First-principles data

compound	symmetry	case	experiment	method	remark	result
hexagonal La4P2O3	P-6m2	-	-	PBE	-	density 5.555 g/cm³; mean nearest-neighbour distance 2.575 Å; length of lattice vector a 7.610 Å; unit cell dimension c 3.966 Å; average of the 4 shortest interatomic distances from the O site 2.533 Å
Cr3Ge	Pm-3n	-1% biaxial strain in the (001) plane	unstrained Cr3Ge (cubic, Pm-3n): density = 7.28 g/cm³	PBE	-	density 7.988 g/cm³; mean nearest-neighbour distance 2.343 Å; shortest Cr–neighbor distance in the first coordination shell 2.264 Å; longest Cr–neighbour distance in the first coordination sphere 2.812 Å; (001) out-of-plane strain 0.618 %
TiO2-II	Pbcn	-	density = 4.39 g/cm³ (srilankite), a = 4.531, b = 5.501, c = 4.906 Å (powder, on the paper's own axes)	r²SCAN	-	density 4.307 g/cm³; mean nearest-neighbour distance 1.881 Å; length of lattice vector a 4.549 Å; b lattice parameter 5.515 Å; unit cell dimension c 4.910 Å; average of the 6 shortest interatomic distances from the Ti site 1.973 Å
rhombohedral Fe2CoPd intermetallic	R3m	-	-	PBE	-	density 8.983 g/cm³; mean nearest-neighbour distance 2.506 Å; length of lattice vector a 2.683 Å; unit cell dimension c 24.65 Å; average of the 12 shortest interatomic distances from the Pd site 2.678 Å
Al5PAs2Sb2	Cm	-	-	PBE	-	density 3.653 g/cm³; mean nearest-neighbour distance 2.494 Å; length of lattice vector a 21.61 Å; b lattice parameter 4.160 Å; unit cell dimension c 5.877 Å; conventional-cell β 105.8 deg
C15 LaPt2	-	-	a = 7.774 Å (diffraction)	PBE	-	density 14.44 g/cm³; mean nearest-neighbour distance 2.941 Å; length of lattice vector a 7.866 Å; average of the 16 shortest interatomic distances from the La site 3.297 Å
Ba2LaTaO6	Fm-3m	-	-	PBEsol	-	density 7.061 g/cm³; mean nearest-neighbour distance 2.241 Å; length of lattice vector a 8.660 Å; average of the 6 shortest interatomic distances from the La site 2.338 Å
tetragonal zinc oxide (ZnO)	P4_2/mnm	-	ZnO (zincite, P63mc): density = 5.6 g/cm³ (synthetic)	PBE+D3(BJ)	-	density 5.361 g/cm³; mean nearest-neighbour distance 1.951 Å; length of lattice vector a 5.551 Å; unit cell dimension c 3.273 Å; shortest interatomic distance involving Zn 1.951 Å
Ta2ZrN3	P-6	-	-	PBE	-	density 11.29 g/cm³; mean nearest-neighbour distance 2.106 Å; length of lattice vector a 5.318 Å; unit cell dimension c 2.972 Å; average of the 6 shortest interatomic distances from the Zr site 2.263 Å
cubic AuAgMg2 intermetallic	Fm-3m	-	-	PBEsol	-	density 8.448 g/cm³; mean nearest-neighbour distance 2.826 Å; length of lattice vector a 6.526 Å; average of the 8 shortest interatomic distances from the Mg site 2.826 Å
cubic ZnCuRh4O8 (zinc copper rhodium oxide)	F-43m	-	-	PBE	-	density 6.951 g/cm³; mean nearest-neighbour distance 2.039 Å; length of lattice vector a 8.612 Å; average of the 4 shortest interatomic distances from the Cu site 2.053 Å
monoclinic La3TiO6 (lanthanum titanium oxide)	Pm	-	-	PBE	-	density 6.033 g/cm³; mean nearest-neighbour distance 2.193 Å; length of lattice vector a 6.332 Å; b lattice parameter 3.888 Å; unit cell dimension c 6.340 Å; conventional-cell β 98.66 deg
orthorhombic MnGe3Te4	Cmmm	-	-	PBE	-	density 6.154 g/cm³; mean nearest-neighbour distance 2.944 Å; length of lattice vector a 8.424 Å; b lattice parameter 11.90 Å; unit cell dimension c 4.218 Å; average of the 6 shortest interatomic distances from the Mn site 2.919 Å
tetragonal tungsten digermanide (WGe2)	I4/mmm	-	density = 12.1 g/cm³ (MoSi2 type, X-ray density, Ge-rich limit of homogeneity range, X-ray powder diffraction), a = 3.32, c = 8.192 Å (powder, diffraction)	PBE	-	density 11.79 g/cm³; mean nearest-neighbour distance 2.704 Å; length of lattice vector a 3.344 Å; unit cell dimension c 8.294 Å; average of the 10 shortest interatomic distances from the Ge site 2.748 Å
tetragonal tin dioxide (SnO2)	P4_2/nmc	-	SnO2 (cassiterite, P42/mnm): density = 7 g/cm³ (synthetic)	r²SCAN	-	density 7.318 g/cm³; mean nearest-neighbour distance 2.018 Å; length of lattice vector a 3.549 Å; unit cell dimension c 5.429 Å; average of the 4 shortest interatomic distances from the Sn site 2.018 Å
rhombohedral ordered AlTe0.5Se0.5	R3m	-	-	PBE+D3(BJ)	-	density 3.952 g/cm³; mean nearest-neighbour distance 2.548 Å; length of lattice vector a 3.902 Å; unit cell dimension c 49.81 Å; average of the 4 shortest interatomic distances from the Al site 2.565 Å
orthorhombic Na2MgSiO4	C222_1	-	-	r²SCAN	-	density 2.646 g/cm³; mean nearest-neighbour distance 1.837 Å; length of lattice vector a 7.573 Å; b lattice parameter 7.648 Å; unit cell dimension c 7.035 Å; average of the 4 shortest interatomic distances from the Mg site 1.940 Å
cubic titanium monosilicide (TiSi)	Pm-3m	-	TiSi (orthorhombic, Pnma): density = 4.34 g/cm³ (printed as specific gravity)	PBEsol	-	density 4.323 g/cm³; mean nearest-neighbour distance 2.666 Å; length of lattice vector a 3.078 Å; shortest interatomic distance involving Ti 2.666 Å
tetragonal WVO4 (tungsten vanadium oxide)	P-42_1m	-	-	PBE	-	density 7.779 g/cm³; mean nearest-neighbour distance 1.932 Å; length of lattice vector a 4.751 Å; unit cell dimension c 5.652 Å; average of the 6 shortest interatomic distances from the V site 1.984 Å
orthorhombic BiVTe4 (bismuth vanadium telluride)	Pmn2_1	-	-	PBE+D3(BJ)	-	density 7.464 g/cm³; mean nearest-neighbour distance 2.751 Å; length of lattice vector a 3.735 Å; b lattice parameter 7.603 Å; unit cell dimension c 12.07 Å; average of the 6 shortest interatomic distances from the V site 2.704 Å
hexagonal Fe2W intermetallic	P6_3/mmc	-	a = 4.74, c = 7.73 Å (C14 (MgZn2 type))	PBEsol	doubtful	density 13.90 g/cm³; mean nearest-neighbour distance 2.417 Å; length of lattice vector a 4.618 Å; unit cell dimension c 7.648 Å; average of the 16 shortest interatomic distances from the W site 2.748 Å
trigonal B3AlIn2N6	P31m	-	-	PBEsol	-	density 5.372 g/cm³; mean nearest-neighbour distance 1.682 Å; length of lattice vector a 5.156 Å; unit cell dimension c 5.009 Å; average of the 4 shortest interatomic distances from the B site 1.722 Å
Li2GaAlGe2	F-43m	-	-	PBE	-	density 3.855 g/cm³; mean nearest-neighbour distance 2.608 Å; length of lattice vector a 12.08 Å
monoclinic Al2TaNbSe8 (aluminum tantalum niobium selenide)	C2/m	-	-	LDA	-	density 6.335 g/cm³; mean nearest-neighbour distance 2.494 Å; length of lattice vector a 11.26 Å; b lattice parameter 7.089 Å; unit cell dimension c 6.314 Å; conventional-cell β 93.22 deg